Calculated properties

InC2O4Br3 in C2/m by r2SCAN+rVV10 → computed band gap 3.09 eV
In2MgTe4 in No. 121 by HSE06 → magnetic moment 0.00 μB per atom
BiCs3Br6 in No. 14 by PBE → formation energy -1.44 eV per atom
tetragonal TlSe in No. 140 by HSE06 → computed band gap 0.72 eV; vs experimental value: band gap = 0.74 eV
HgZrTeO6 in P42nm by r2SCAN+rVV10 → formation energy -1.82 eV per atom
Zr3HfLiCl4 in No. 166 by HSE06 → computed band gap 0.00 eV
double perovskite OsCrSr2O6 in No. 148, transition: Curie by r2SCAN linear response, Monte Carlo → Curie temperature by linear response 564 K; vs experimental value: Curie temperature = 725 K
FeOHCl in No. 26 by PBE → computed least direct gap 0.09 eV
Eu3P2O8 in No. 166 by r2SCAN+rVV10 → formation energy -3.15 eV per atom
VO2 in Pmn21 by a test of r2SCAN+U's magnetic order (no splitting calculated) → mean altermagnetic splitting in HSE06 0.000 eV
Ti2CrTe4 in No. 12 by r²SCAN → formation energy -0.74 eV per atom
L12 TiCo3 in Pm-3m, no spin by r²SCAN → density 8.41 g/cm³, cohesive energy 4.77 eV/atom, states at Fermi level 0.98 per eV per atom